Computed values

La<sub>5</sub>Si<sub>3</sub>C (P6<sub>3</sub>/mcm) / r2SCAN / volume 27.1 Å³/atom
Sn<sub>2</sub>Pd<sub>5</sub>La<sub>2</sub> (P4/mmm) / r2SCAN / volume 21.3 Å³/atom
Cs<sub>2</sub>Se<sub>3</sub>S<sub>2</sub> (C2/m) / r2SCAN+rVV10 / volume 34.6 Å³/atom
C<sub>4</sub>H<sub>10</sub>N<sub>10</sub>O<sub>8</sub>P<sub>2</sub>Zn<sub>3</sub> (C2/c) / r2SCAN+rVV10 / volume 9.6 Å³/atom [observed: volume = 9.92 Å³/atom (296 K, diffraction)]
Zn<sub>3</sub>Cu<sub>4</sub>Mn (R-3m) / r2SCAN / volume 12.6 Å³/atom
Ga<sub>9</sub>Cu<sub>2</sub>Ba<sub>3</sub> (Immm) / r2SCAN / volume 22.3 Å³/atom
In<sub>3</sub>IrRhZr<sub>3</sub> (P-6) / r2SCAN / volume 20.1 Å³/atom
C22H18CuN2O18Yb2 (P-1) / r2SCAN+rVV10 / volume 9.9 Å³/atom
PaLaCa<sub>2</sub>Se<sub>6</sub> (R3) / r2SCAN+rVV10 / volume 30.3 Å³/atom
Pt<sub>2</sub>Mg<sub>5</sub>Ba (Immm) / r2SCAN / volume 23.6 Å³/atom
PtMgTe (F-43m) / r2SCAN / volume 21.4 Å³/atom
TiSbS<sub>3</sub> (Pnma) / r2SCAN+rVV10 / volume 21.2 Å³/atom
CsSiP<sub>2</sub>O<sub>7</sub>F (P2<sub>1</sub>) / r2SCAN / volume 14.6 Å³/atom [observed: volume = 14.29 Å³/atom (200 K, diffraction)]
NaGdS<sub>2</sub>O<sub>8</sub> (P2<sub>1</sub>/m) / r2SCAN / volume 12.9 Å³/atom
Ba2BiSnTe5 (Cmc21) / r2SCAN+rVV10 / volume 37.2 Å³/atom
GaCu<sub>4</sub>Ge (Cmcm) / r2SCAN / volume 13.3 Å³/atom
Sc<sub>4</sub>As<sub>3</sub>Se (Pm-3m) / r2SCAN / volume 20.4 Å³/atom
YTm<sub>2</sub>Cs<sub>3</sub>S<sub>6</sub> (C2/m) / r2SCAN+rVV10 / volume 28.0 Å³/atom
Ba<sub>2</sub>PN<sub>3</sub> (Cmcm) / r2SCAN / volume 17.3 Å³/atom
Sc2(TeO3)3 (Pnma) / r2SCAN / volume 14.1 Å³/atom [observed: Sc2(TeO3)3 (P21/c): volume = 14.97 Å³/atom (298 K, diffraction)]
Cs3Pb2Cl9 (P-3m1) / r2SCAN+rVV10 / volume 31.9 Å³/atom
AlZn<sub>2</sub>AgLa (Imm2) / r2SCAN / volume 20.5 Å³/atom
VLi<sub>2</sub>RbS<sub>4</sub> (Ama2) / r2SCAN+rVV10 / volume 24.6 Å³/atom
La2Au4Zn3Ga (P-4m2) / r2SCAN / volume 20.7 Å³/atom